Simulation summary

Compound; Symmetry; Case; Method; Remark; Mean atomic volume [Å3/atom]; measured
KLuS2; P63/mmc; -; CHGNet 0.3.0 (machine-learned potential); -; 25.2; KLuS2 (R-3m): volume = 24.61 Å³/atom (301 K, diffraction)
monoclinic Al3Au7; C2/m, #12; -; DFT (r2SCAN); -; 17.3; -
Zn5HgSe6; P1; -; PET-OMAD-S (machine-learned potential); -; 21.0; -
tetragonal PtCoSi4; P4/mmm, #123; -; PET-OMat-S (machine-learned potential); -; 14.4; -
tetragonal Ni3PdRh3Fe7; P4mm, #99; -; DFT (r2SCAN); doubtful: it relaxed to a cell whose proportions differ from the given one's by over 8%; 12.7; -
CoNi3; Pmmn; -; EAM (force field); -; 11.0; -
orthorhombic AgAuTi2; Pmma, #51; -; DFT (PBEsol); -; 16.4; -
orthorhombic Ga4N2AsSb; Pmm2, #25; -; DFT-LDA; -; 17.7; -
trigonal Ag2Si3; P-3m1, #164; -; DFT (PBEsol); -; 17.8; -
orthorhombic AgNi; Pmma, #51; magnetic moments reversed on every other (010) plane; DFT (PBEsol); -; 13.5; -
monoclinic copper germanate; P2_1/c, #14; +1.5% biaxial strain parallel to (001); PET-OMAD-S (machine-learned potential); -; 10.4; unstrained CuGeO3 (Pmma): volume = 11.95 Å³/atom (diffraction)
Zn2PN3; Cmc21; +2.4% uniaxial strain along [100]; DFT (PBEsol); -; 10.5; -